Relaxed structures from a DFT study of Pd on La's site in La2O3 (Ia-3)

They can include metastable forms and reference structures, such as a clean host or a free molecule. Learned potentials proposed many of the starting structures, and made any amorphous part.

A periodic cell (La31O48Pd, charge -1), relaxed in r2SCAN with forces of up to 0.11 eV/Å left:
80
Lattice="0 0 -11.3787 0 11.3787 0 11.3787 0 0" pbc="T T T"
La 0.063 0.087 -11.366
La 2.818 3.142 -11.357
La 0.004 5.739 -11.371
La 5.654 5.734 -11.352
La 8.522 8.222 -11.336
La 2.918 8.966 -11.323
La 5.707 11.307 -11.322
O 4.103 1.357 -10.313
O 7.233 4.217 -10.239
O 1.604 7.269 -10.189
O 4.855 9.44 -10.16
O 9.87 9.935 -10.209
O 10.183 1.64 -9.924
O 1.116 4.151 -9.919
O 6.934 7.184 -9.883
O 7.162 1.158 -9.789
O 4.187 4.515 -9.806
O 1.643 10.728 -9.792
O 9.975 6.908 -9.722
La 5.637 2.813 -8.917
La 0.056 8.618 -8.85
Pd 2.819 0.777 -8.735
La 8.874 0.004 -8.546
La 2.484 5.695 -8.53
La 8.213 5.662 -8.539
La 0.027 2.796 -8.22
La 5.665 8.531 -8.181
O 4.216 1.657 -7.395
O 9.921 4.483 -7.287
O 4.197 6.772 -7.283
O 7.179 10.232 -7.312
O 1.427 0.987 -7.249
O 6.814 4.021 -7.164
O 1.117 7.277 -7.165
O 10.203 9.758 -7.152
O 1.548 4.215 -6.853
O 9.8 1.44 -6.849
O 7.284 7.103 -6.84
O 4.368 9.656 -6.518
La 5.643 11.357 -5.782
La 2.79 2.492 -5.713
La 8.53 3.152 -5.696
La 5.667 5.648 -5.697
La 11.344 5.697 -5.701
La 2.853 8.181 -5.669
La 8.505 8.851 -5.687
La 11.377 11.326 -5.68
O 7.257 1.469 -4.545
O 4.08 4.188 -4.536
O 9.77 7.153 -4.511
O 1.57 9.883 -4.492
O 6.83 9.831 -4.257
O 4.207 1.159 -4.182
O 1.119 1.577 -4.245
O 10.193 4.124 -4.229
O 4.536 7.204 -4.202
O 7.133 4.509 -4.096
O 1.429 6.814 -4.077
O 9.902 10.182 -4.097
La 5.665 2.816 -3.176
La 11.375 8.529 -3.138
La 8.192 0.007 -2.86
La 2.513 11.376 -2.864
La 3.167 5.677 -2.827
La 8.829 5.698 -2.834
La 11.364 2.873 -2.528
La 5.675 8.545 -2.532
O 9.908 1.215 -1.615
O 7.127 6.864 -1.567
O 4.231 10.248 -1.627
O 6.839 1.565 -1.472
O 1.448 4.544 -1.549
O 4.514 4.097 -1.448
O 10.181 7.293 -1.435
O 1.159 9.824 -1.434
O 1.588 1.509 -1.237
O 4.058 7.186 -1.171
O 7.32 9.899 -1.198
O 9.789 4.271 -1.146
La 8.508 2.528 -0.027

A periodic cell (La31O48Pd, charge +1), relaxed in r2SCAN:
80
Lattice="0 0 -11.3787 0 11.3787 0 11.3787 0 0" pbc="T T T"
La 5.676 0.069 -11.361
La 2.808 3.175 -11.364
La 0.102 0.085 -11.318
La 8.545 8.246 -11.348
La 2.9 8.95 -11.286
O 7.263 4.237 -10.211
O 1.607 7.209 -10.199
O 9.913 9.956 -10.201
O 3.765 1.391 -10.088
O 10.227 1.603 -9.902
O 1.136 4.14 -9.921
O 6.792 7.341 -9.903
O 7.147 1.185 -9.804
O 4.218 4.505 -9.791
O 9.917 6.895 -9.761
O 4.541 10.095 -9.703
O 1.769 10.362 -9.597
La 5.657 2.815 -8.87
La 0.076 8.566 -8.837
Pd 3.296 -0.001 -8.534
La 2.52 5.689 -8.531
La 8.21 5.687 -8.529
La 8.883 11.377 -8.533
La 0.079 2.805 -8.227
La 5.656 8.558 -8.193
O 1.766 1.015 -7.47
O 4.541 1.28 -7.363
O 9.92 4.478 -7.304
O 4.22 6.867 -7.273
O 7.147 10.189 -7.261
O 6.79 4.032 -7.162
O 10.226 9.773 -7.163
O 1.134 7.235 -7.143
O 3.769 9.98 -6.977
O 9.911 1.419 -6.865
O 1.609 4.168 -6.867
O 7.262 7.139 -6.854
La 2.9 2.424 -5.784
La 8.544 3.134 -5.72
La -0.001 5.651 -5.682
La 5.681 5.686 -5.684
La 2.809 8.198 -5.703
La 8.551 8.841 -5.683
La 0.102 11.292 -5.748
La 5.674 11.307 -5.707
O 7.248 1.413 -4.582
O 4.098 4.192 -4.564
O 9.813 7.144 -4.513
O 1.594 9.884 -4.454
O 1.206 1.574 -4.338
O 4.236 1.128 -4.168
O 10.193 4.08 -4.244
O 4.525 7.288 -4.223
O 6.86 9.78 -4.215
O 7.158 4.503 -4.123
O 1.451 6.839 -4.099
O 9.959 10.231 -4.138
La 5.681 2.842 -3.206
La 0.006 8.53 -3.133
La 8.226 0.005 -2.842
La 3.178 5.687 -2.844
La 8.849 5.689 -2.845
La 2.532 11.374 -2.844
La 0.011 2.846 -2.555
La 5.685 8.54 -2.485
O 9.962 1.148 -1.551
O 1.451 4.537 -1.586
O 7.158 6.874 -1.562
O 6.856 1.604 -1.472
O 4.523 4.089 -1.464
O 4.237 10.246 -1.519
O 10.192 7.294 -1.442
O 1.204 9.797 -1.348
O 1.596 1.489 -1.235
O 9.813 4.23 -1.176
O 4.101 7.185 -1.126
O 7.251 9.967 -1.107
La 8.55 2.531 -0.004
La 5.68 5.688 -0.003
La 11.377 5.723 -0.004

A periodic cell (La31O48Pd, charge +3), relaxed in r2SCAN with forces of up to 0.21 eV/Å left:
80
Lattice="0 0 -11.3787 0 11.3787 0 11.3787 0 0" pbc="T T T"
La 8.556 8.228 -11.366
La 2.932 8.954 -11.341
O 7.269 4.269 -10.192
O 1.619 7.281 -10.178
O 9.913 9.953 -10.209
O 1.153 4.161 -9.952
O 2.082 0.382 -9.895
O 10.207 1.626 -9.943
O 6.797 7.358 -9.924
O 7.143 1.213 -9.811
O 4.215 4.352 -9.805
O 9.924 6.904 -9.755
O 4.474 10.206 -9.663
O 1.708 10.415 -9.443
La 5.799 2.901 -8.811
La 11.364 8.507 -8.807
La 8.91 0.01 -8.53
La 2.537 5.691 -8.541
La 8.233 5.725 -8.525
La 0.052 2.824 -8.255
Pd 3.23 11.24 -8.268
La 5.694 8.586 -8.2
O 4.451 1.298 -7.517
O 9.957 4.481 -7.346
O 4.229 6.896 -7.3
O 7.184 10.217 -7.276
O 1.802 0.758 -7.159
O 6.836 4.057 -7.151
O 1.162 7.233 -7.151
O 10.226 9.778 -7.149
O 9.932 1.454 -6.884
O 1.623 4.137 -6.913
O 7.276 7.162 -6.864
O 4.005 10.027 -6.85
La 2.892 2.452 -5.732
La 8.596 3.158 -5.701
La 0.027 5.662 -5.695
La 5.693 5.719 -5.685
La 2.815 8.211 -5.69
La 8.567 8.846 -5.679
La 0.069 11.315 -5.675
La 5.758 11.367 -5.711
O 7.306 1.466 -4.567
O 4.122 4.219 -4.564
O 9.845 7.148 -4.528
O 1.619 9.89 -4.437
O 1.212 1.618 -4.292
O 4.279 1.172 -4.185
O 10.22 4.109 -4.248
O 4.53 7.306 -4.231
O 6.861 9.822 -4.231
O 7.169 4.533 -4.135
O 1.483 6.836 -4.12
O 9.954 10.208 -4.082
La 5.705 2.868 -3.196
La 0.031 8.526 -3.136
La 2.576 0.021 -2.863
La 8.24 0.025 -2.883
La 3.204 5.716 -2.871
La 8.858 5.712 -2.858
La 0.021 2.887 -2.573
La 5.696 8.547 -2.525
O 9.952 1.201 -1.606
O 7.139 6.876 -1.573
O 4.505 4.116 -1.46
O 1.503 4.563 -1.545
O 4.29 10.269 -1.508
O 6.847 1.59 -1.446
O 10.205 7.308 -1.441
O 1.631 1.528 -1.251
O 1.239 9.822 -1.345
O 9.83 4.272 -1.18
O 4.097 7.225 -1.118
O 7.295 9.964 -1.116
La 11.365 0.117 -0.067
La 2.738 3.262 -0.085
La 8.557 2.589 -0.017
La 5.685 5.711 -0.002
La 0.004 5.756 -0.004
La 5.846 11.34 -0.022

A periodic cell (La31O48Pd, charge +3, atomic moments summing to 1.8 μB), relaxed in r2SCAN with forces of up to 0.13 eV/Å left:
80
Lattice="0 0 -11.3787 0 11.3787 0 11.3787 0 0" pbc="T T T"
La 0.049 0.085 -11.353
La 8.561 8.231 -11.359
La 2.893 8.924 -11.321
O 7.256 4.234 -10.193
O 1.599 7.224 -10.187
O 9.907 9.95 -10.203
O 3.524 1.305 -9.915
O 10.209 1.61 -9.918
O 1.131 4.165 -9.937
O 6.788 7.352 -9.907
O 7.129 1.191 -9.806
O 4.216 4.447 -9.789
O 9.913 6.9 -9.756
O 4.476 10.124 -9.71
O 1.73 10.397 -9.561
La 5.702 2.836 -8.831
La 0.04 8.545 -8.824
Pd 3.165 0.002 -8.537
La 8.891 0.001 -8.537
La 2.515 5.69 -8.535
La 8.217 5.687 -8.533
La 0.044 2.835 -8.252
La 5.704 8.541 -8.237
O 1.732 0.992 -7.517
O 4.476 1.25 -7.361
O 9.915 4.478 -7.31
O 4.216 6.932 -7.28
O 7.131 10.188 -7.267
O 6.789 4.027 -7.163
O 10.207 9.769 -7.155
O 3.507 10.07 -7.165
O 1.127 7.217 -7.136
O 9.909 1.432 -6.87
O 1.597 4.16 -6.882
O 7.254 7.141 -6.877
La 2.89 2.458 -5.754
La 8.56 3.148 -5.712
La 11.362 5.639 -5.687
La 5.684 5.697 -5.684
La 2.764 8.143 -5.673
La 8.542 8.825 -5.685
La 0.049 11.29 -5.721
La 5.763 11.37 -5.676
O 7.262 1.414 -4.593
O 4.1 4.196 -4.571
O 9.818 7.146 -4.515
O 1.622 9.886 -4.486
O 1.209 1.569 -4.334
O 4.256 1.136 -4.179
O 10.198 4.074 -4.24
O 4.511 7.29 -4.231
O 6.86 9.8 -4.214
O 7.151 4.513 -4.134
O 1.464 6.843 -4.123
O 9.964 10.232 -4.134
La 5.684 2.859 -3.197
La 0.003 8.53 -3.134
La 2.546 -0.001 -2.845
La 8.242 -0.001 -2.843
La 3.19 5.688 -2.85
La 8.851 5.69 -2.85
La 0.007 2.849 -2.563
La 5.687 8.521 -2.499
O 9.969 1.15 -1.563
O 1.466 4.536 -1.569
O 7.152 6.865 -1.558
O 6.856 1.583 -1.479
O 4.51 4.091 -1.463
O 10.195 7.306 -1.456
O 4.258 10.241 -1.518
O 1.209 9.805 -1.362
O 1.62 1.493 -1.209
O 9.819 4.235 -1.182
O 4.1 7.181 -1.127
O 7.261 9.965 -1.1
La 5.758 0.012 -0.018
La 8.546 2.55 -0.012
La 2.766 3.23 -0.018
La 5.685 5.68 -0.006
La 11.362 5.744 -0.007

A periodic cell (La31O48Pd, charge -3), relaxed in r2SCAN with forces of up to 0.14 eV/Å left:
80
Lattice="0 0 -11.3787 0 11.3787 0 11.3787 0 0" pbc="T T T"
La 2.869 3.15 -11.371
La 8.533 8.203 -11.366
La 0.036 0.024 -11.349
La 5.679 5.707 -11.345
La 5.677 11.332 -11.322
O 4.36 1.652 -10.532
O 7.273 4.223 -10.23
O 1.611 7.104 -10.246
O 9.786 9.918 -10.238
O 4.771 9.484 -10.143
O 1.439 10.008 -10.008
O 10.157 1.665 -9.945
O 1.148 4.112 -9.914
O 6.915 7.223 -9.898
O 7.188 1.12 -9.773
O 4.217 4.551 -9.776
O 9.942 6.837 -9.806
La 5.657 2.78 -8.885
La 0.02 8.534 -8.855
Pd 1.522 0.001 -8.536
La 8.913 -0.001 -8.537
La 2.51 5.687 -8.537
La 8.202 5.691 -8.536
La 0.018 2.844 -8.218
La 5.657 8.598 -8.185
O 9.94 4.543 -7.27
O 4.214 6.826 -7.298
O 7.186 10.262 -7.302
O 6.918 4.153 -7.174
O 1.15 7.268 -7.157
O 1.438 1.371 -7.065
O 10.159 9.714 -7.129
O 4.772 1.892 -6.928
O 9.785 1.461 -6.837
O 1.607 4.276 -6.827
O 7.273 7.156 -6.841
O 4.363 9.725 -6.537
La 5.679 0.046 -5.747
La 2.899 2.523 -5.689
La 8.537 3.175 -5.704
La 0.013 5.692 -5.695
La 5.676 5.671 -5.734
La 2.872 8.23 -5.697
La 8.509 8.869 -5.69
La 0.033 11.357 -5.722
O 7.322 1.494 -4.497
O 4.122 4.246 -4.497
O 9.781 7.144 -4.521
O 1.584 9.91 -4.53
O 1.152 1.561 -4.179
O 10.218 4.11 -4.226
O 4.554 7.24 -4.223
O 6.882 9.815 -4.211
O 4.24 1.172 -4.052
O 7.152 4.54 -4.116
O 1.453 6.847 -4.088
O 9.934 10.212 -4.107
La 5.707 2.83 -3.151
La 0.008 8.548 -3.173
La 8.217 0.002 -2.85
La 2.518 0 -2.848
La 3.19 5.69 -2.846
La 8.857 5.688 -2.845
La 0.002 2.828 -2.523
La 5.701 8.552 -2.538
O 9.933 1.162 -1.586
O 1.453 4.527 -1.61
O 7.153 6.844 -1.581
O 4.237 10.212 -1.639
O 6.881 1.56 -1.481
O 4.552 4.136 -1.47
O 10.216 7.274 -1.467
O 1.15 9.817 -1.515
O 1.585 1.47 -1.165
O 9.785 4.236 -1.169
O 4.12 7.132 -1.197
O 7.324 9.889 -1.198
La 8.509 2.514 -0.007
La 0.019 5.689 -0.002
La 2.899 8.856 -0.007

A periodic cell (La31O48Pd, charge -2, atomic moments summing to 0.9 μB), relaxed in r2SCAN with forces of up to 0.20 eV/Å left:
80
Lattice="0 0 -11.3787 0 11.3787 0 11.3787 0 0" pbc="T T T"
La 2.816 3.164 -11.356
La 5.656 5.721 -11.365
La 8.504 8.205 -11.365
La 2.848 8.913 -11.315
La 5.674 11.311 -11.313
La 0.036 11.364 -11.345
O 4.183 1.503 -10.329
O 7.264 4.217 -10.243
O 1.6 7.128 -10.226
O 9.736 9.922 -10.224
O 4.785 9.483 -10.134
O 10.209 1.602 -9.923
O 1.104 4.145 -9.927
O 6.903 7.202 -9.897
O 1.337 10.098 -9.923
O 7.166 1.157 -9.786
O 4.211 4.554 -9.809
O 9.923 6.843 -9.807
La 5.678 2.839 -8.9
La 0.013 8.553 -8.876
Pd 2.931 1.175 -8.665
La 8.869 0.004 -8.541
La 2.494 5.679 -8.533
La 8.205 5.681 -8.544
La 0.024 2.826 -8.22
La 5.651 8.556 -8.184
O 9.924 4.519 -7.278
O 4.212 6.784 -7.286
O 7.171 10.244 -7.305
O 1.436 1.159 -7.218
O 6.867 4.09 -7.164
O 1.14 7.258 -7.159
O 10.203 9.788 -7.151
O 4.525 1.729 -7.141
O 9.799 1.46 -6.843
O 1.558 4.236 -6.823
O 7.283 7.139 -6.845
O 4.358 9.677 -6.525
La 5.644 0.003 -5.758
La 2.822 2.51 -5.69
La 8.537 3.164 -5.695
La 5.684 5.671 -5.7
La 11.361 5.698 -5.7
La 2.855 8.188 -5.688
La 8.506 8.878 -5.693
La 0.019 11.352 -5.715
O 7.281 1.474 -4.522
O 4.096 4.214 -4.525
O 9.764 7.157 -4.535
O 1.575 9.901 -4.536
O 1.127 1.573 -4.218
O 10.205 4.109 -4.224
O 4.532 7.217 -4.211
O 6.85 9.808 -4.228
O 4.213 1.164 -4.112
O 7.145 4.519 -4.102
O 1.435 6.828 -4.079
O 9.912 10.217 -4.12
La 5.677 2.822 -3.169
La 11.371 8.544 -3.176
La 8.187 11.373 -2.85
La 3.169 5.678 -2.836
La 8.842 5.699 -2.85
La 2.502 11.369 -2.849
La 11.358 2.831 -2.513
La 5.66 8.543 -2.525
O 9.902 1.163 -1.596
O 1.441 4.516 -1.589
O 7.126 6.851 -1.594
O 4.218 10.246 -1.613
O 6.842 1.565 -1.466
O 4.522 4.098 -1.459
O 10.19 7.289 -1.471
O 1.144 9.813 -1.515
O 1.578 1.469 -1.174
O 9.768 4.234 -1.17
O 4.069 7.149 -1.185
O 7.276 9.897 -1.191
La 8.516 2.496 -0.015
La 11.374 5.71 -0.013

A periodic cell (La31O48Pd, atomic moments summing to 0.9 μB), relaxed in r2SCAN with forces of up to 0.23 eV/Å left:
80
Lattice="0 0 -11.3787 0 11.3787 0 11.3787 0 0" pbc="T T T"
La 5.66 5.727 -11.356
La 8.521 8.224 -11.342
La 2.921 8.934 -11.35
La 5.707 11.307 -11.337
O 4.002 1.315 -10.186
O 7.229 4.215 -10.23
O 1.599 7.262 -10.19
O 4.829 9.48 -10.154
O 9.877 9.939 -10.209
O 10.185 1.638 -9.931
O 1.122 4.142 -9.93
O 6.923 7.194 -9.893
O 7.141 1.165 -9.792
O 4.186 4.492 -9.809
O 9.963 6.902 -9.725
O 1.678 10.718 -9.737
La 5.658 2.834 -8.887
La 0.037 8.583 -8.848
Pd 2.859 0.619 -8.701
La 8.873 0.01 -8.545
La 2.49 5.696 -8.53
La 8.2 5.672 -8.538
La 11.362 2.845 -8.232
La 5.662 8.534 -8.185
O 4.215 1.597 -7.397
O 1.481 1.008 -7.337
O 9.91 4.493 -7.288
O 4.2 6.774 -7.284
O 7.181 10.232 -7.309
O 6.804 4.019 -7.154
O 1.117 7.268 -7.165
O 10.21 9.767 -7.158
O 9.827 1.448 -6.854
O 1.544 4.202 -6.865
O 7.284 7.112 -6.842
O 4.353 9.67 -6.538
La 5.652 11.345 -5.766
La 2.817 2.515 -5.698
La 8.531 3.154 -5.685
La 5.676 5.668 -5.689
La 11.348 5.698 -5.693
La 2.854 8.182 -5.675
La 8.511 8.852 -5.692
La 0 11.315 -5.69
O 7.268 1.468 -4.537
O 4.082 4.198 -4.541
O 9.779 7.161 -4.51
O 1.569 9.892 -4.502
O 1.128 1.579 -4.277
O 4.211 1.168 -4.179
O 10.194 4.122 -4.227
O 4.531 7.214 -4.199
O 6.844 9.828 -4.247
O 7.138 4.511 -4.096
O 1.429 6.822 -4.072
O 9.922 10.217 -4.122
La 5.672 2.822 -3.18
La 11.374 8.536 -3.142
La 2.516 0 -2.868
La 8.193 0.012 -2.859
La 3.168 5.684 -2.834
La 8.83 5.704 -2.836
La 11.364 2.87 -2.541
La 5.682 8.541 -2.536
O 9.92 1.201 -1.603
O 7.129 6.869 -1.565
O 4.234 10.251 -1.624
O 6.834 1.567 -1.47
O 1.45 4.537 -1.55
O 4.504 4.093 -1.449
O 10.184 7.296 -1.435
O 1.159 9.83 -1.427
O 1.59 1.506 -1.225
O 9.793 4.263 -1.153
O 4.064 7.185 -1.169
O 7.295 9.923 -1.166
La 0.038 0.08 -0.006
La 8.501 2.533 -0.026
La 2.8 3.181 -0.009
La 11.376 5.741 0

A periodic cell (La31O48Pd, charge +2, atomic moments summing to 0.9 μB), relaxed in r2SCAN with forces of up to 0.15 eV/Å left:
80
Lattice="0 0 -11.3787 0 11.3787 0 11.3787 0 0" pbc="T T T"
La 5.709 0.033 -11.373
La 5.679 5.677 -11.377
La 8.557 8.233 -11.36
La 0.074 0.078 -11.344
La 2.897 8.934 -11.309
O 7.259 4.231 -10.205
O 1.605 7.215 -10.194
O 9.91 9.951 -10.203
O 3.683 1.333 -9.992
O 10.218 1.6 -9.912
O 1.14 4.136 -9.931
O 6.792 7.344 -9.911
O 7.136 1.183 -9.806
O 4.216 4.476 -9.791
O 9.916 6.892 -9.758
O 4.502 10.091 -9.721
O 1.757 10.389 -9.576
La 5.675 2.82 -8.855
La 0.056 8.55 -8.838
La 2.522 5.686 -8.538
La 8.205 5.685 -8.537
Pd 3.219 11.375 -8.539
La 8.881 11.374 -8.535
La 0.053 2.822 -8.24
La 5.671 8.549 -8.225
O 1.764 0.983 -7.513
O 4.502 1.271 -7.361
O 9.918 4.477 -7.313
O 4.218 6.89 -7.276
O 7.133 10.185 -7.267
O 6.787 4.024 -7.163
O 10.216 9.767 -7.162
O 1.138 7.233 -7.144
O 3.674 10.03 -7.093
O 9.911 1.42 -6.867
O 1.604 4.155 -6.879
O 7.258 7.14 -6.867
La 2.895 2.433 -5.768
La 8.551 3.14 -5.715
La 11.377 5.645 -5.691
La 5.684 5.69 -5.688
La 2.79 8.187 -5.699
La 8.546 8.83 -5.686
La 0.07 11.283 -5.727
La 5.711 11.342 -5.699
O 7.254 1.406 -4.592
O 4.1 4.185 -4.567
O 9.82 7.142 -4.516
O 1.608 9.885 -4.469
O 1.205 1.569 -4.338
O 4.241 1.127 -4.174
O 10.2 4.08 -4.244
O 4.515 7.289 -4.234
O 6.855 9.788 -4.222
O 7.154 4.5 -4.125
O 1.47 6.846 -4.123
O 9.961 10.233 -4.137
La 5.685 2.837 -3.2
La 0.007 8.53 -3.14
La 3.187 5.684 -2.847
La 8.848 5.688 -2.847
La 2.537 11.373 -2.842
La 8.228 11.374 -2.841
La 0.011 2.846 -2.556
La 5.689 8.525 -2.496
O 9.963 1.145 -1.558
O 1.471 4.528 -1.567
O 7.154 6.864 -1.559
O 6.857 1.585 -1.473
O 4.519 4.082 -1.464
O 10.202 7.291 -1.451
O 4.247 10.238 -1.523
O 1.205 9.796 -1.357
O 1.605 1.488 -1.222
O 9.819 4.229 -1.179
O 4.102 7.18 -1.13
O 7.25 9.961 -1.101
La 8.546 2.539 -0.007
La 2.797 3.186 0.001
La 11.374 5.727 -0.001

A periodic cell (La31O48Pd, charge +5), relaxed in r2SCAN with forces of up to 0.35 eV/Å left:
80
Lattice="0 0 -11.3787 0 11.3787 0 11.3787 0 0" pbc="T T T"
O 7.255 4.246 -10.207
O 1.522 7.201 -10.222
O 9.977 9.932 -10.202
O 10.193 1.597 -9.948
O 1.142 4.134 -9.938
O 6.762 7.372 -9.922
O 7.075 1.145 -9.818
O 3.835 1.331 -9.822
O 4.221 4.484 -9.805
O 9.875 6.879 -9.752
O 4.053 9.826 -9.795
O 2.674 10.211 -9.455
La 5.724 2.898 -8.848
La 11.321 8.427 -8.814
La 8.88 11.372 -8.552
La 2.514 5.686 -8.547
La 8.189 5.687 -8.527
Pd 3.409 0.266 -8.253
La 11.367 2.875 -8.265
La 5.701 8.486 -8.187
O 1.767 0.925 -7.53
O 9.919 4.495 -7.334
O 4.204 6.925 -7.274
O 7.095 10.209 -7.287
O 4.474 1.546 -7.164
O 1.135 7.224 -7.151
O 10.197 9.767 -7.173
O 6.826 4.074 -7.147
O 3.877 10.231 -7.001
O 9.912 1.436 -6.895
O 1.572 4.159 -6.887
O 7.216 7.17 -6.887
La 8.551 3.147 -5.702
La 5.682 5.698 -5.68
La 11.358 5.658 -5.698
La 2.772 8.185 -5.686
La 8.528 8.84 -5.704
La 11.37 11.299 -5.686
La 5.767 0.016 -5.623
La 2.847 2.558 -5.628
O 7.295 1.444 -4.526
O 4.098 4.213 -4.541
O 9.781 7.15 -4.54
O 1.59 9.898 -4.512
O 1.157 1.573 -4.305
O 10.203 4.103 -4.254
O 4.495 7.294 -4.254
O 6.863 9.806 -4.219
O 4.253 1.171 -4.118
O 7.139 4.52 -4.127
O 1.456 6.861 -4.132
O 9.935 10.239 -4.15
La 5.691 2.866 -3.163
La 11.339 8.518 -3.173
La 2.528 0.011 -2.872
La 3.161 5.659 -2.879
La 8.829 5.693 -2.856
La 8.213 11.367 -2.839
La 11.364 2.865 -2.568
La 5.697 8.511 -2.544
O 9.928 1.151 -1.579
O 1.452 4.52 -1.565
O 7.146 6.873 -1.563
O 10.193 7.274 -1.456
O 4.215 10.178 -1.549
O 6.795 1.543 -1.443
O 4.497 4.077 -1.442
O 1.126 9.804 -1.429
O 1.596 1.477 -1.2
O 9.767 4.21 -1.193
O 4.085 7.124 -1.213
O 7.221 9.961 -1.085
La 2.766 8.701 -0.216
La 5.698 0.022 -0.081
La 11.33 0.112 -0.098
La 8.509 2.546 0
La 2.779 3.197 -0.014
La 5.678 5.684 -0.015
La 11.315 5.674 -0.007
La 8.541 8.231 -0.005

A periodic cell (La31O48Pd, charge +4, atomic moments summing to 0.9 μB), relaxed in r2SCAN with forces of up to 0.20 eV/Å left:
80
Lattice="0 0 -11.3787 0 11.3787 0 11.3787 0 0" pbc="T T T"
La 5.677 5.711 -11.377
La 8.556 8.232 -11.371
La 2.916 8.937 -11.356
O 7.266 4.271 -10.189
O 1.613 7.278 -10.182
O 9.92 9.95 -10.206
O 1.151 4.168 -9.955
O 2.105 0.319 -9.901
O 10.214 1.624 -9.948
O 6.776 7.38 -9.923
O 7.145 1.218 -9.818
O 4.215 4.341 -9.804
O 9.91 6.897 -9.762
O 4.454 10.298 -9.585
O 1.734 10.367 -9.422
La 5.805 2.901 -8.81
La 11.354 8.491 -8.805
La 8.913 0.012 -8.539
La 2.543 5.69 -8.549
La 8.221 5.721 -8.531
La 0.02 2.862 -8.269
La 5.71 8.574 -8.186
Pd 3.245 11.206 -8.23
O 4.443 1.282 -7.503
O 9.946 4.494 -7.349
O 4.228 6.904 -7.295
O 7.183 10.218 -7.272
O 1.825 0.735 -7.242
O 1.159 7.215 -7.151
O 6.831 4.061 -7.148
O 10.224 9.783 -7.145
O 9.944 1.455 -6.885
O 1.62 4.123 -6.918
O 7.253 7.186 -6.883
O 3.998 10.029 -6.85
La 5.795 0.007 -5.688
La 2.908 2.489 -5.712
La 8.592 3.163 -5.7
La 0.023 5.656 -5.689
La 5.692 5.72 -5.68
La 2.802 8.177 -5.681
La 8.565 8.845 -5.677
La 0.026 11.31 -5.656
O 7.317 1.467 -4.558
O 4.115 4.217 -4.569
O 9.842 7.15 -4.534
O 1.622 9.901 -4.469
O 1.224 1.613 -4.317
O 4.284 1.176 -4.186
O 10.214 4.107 -4.249
O 4.527 7.299 -4.225
O 6.869 9.828 -4.226
O 7.163 4.534 -4.136
O 1.482 6.839 -4.118
O 9.965 10.22 -4.094
La 5.71 2.874 -3.187
La 0.032 8.518 -3.133
La 2.582 0.02 -2.865
La 8.249 0.026 -2.871
La 3.201 5.715 -2.856
La 8.854 5.717 -2.858
La 0.022 2.889 -2.578
La 5.702 8.543 -2.523
O 9.959 1.201 -1.606
O 1.499 4.558 -1.551
O 7.135 6.876 -1.565
O 4.507 4.118 -1.462
O 10.202 7.315 -1.45
O 4.293 10.265 -1.492
O 6.855 1.593 -1.448
O 1.246 9.805 -1.357
O 1.633 1.518 -1.253
O 9.831 4.272 -1.188
O 4.089 7.226 -1.118
O 7.298 9.975 -1.115
La 11.363 0.112 -0.072
La 2.735 3.263 -0.088
La 8.569 2.597 -0.014
La 0.001 5.758 -0.012
La 5.862 11.366 -0.044
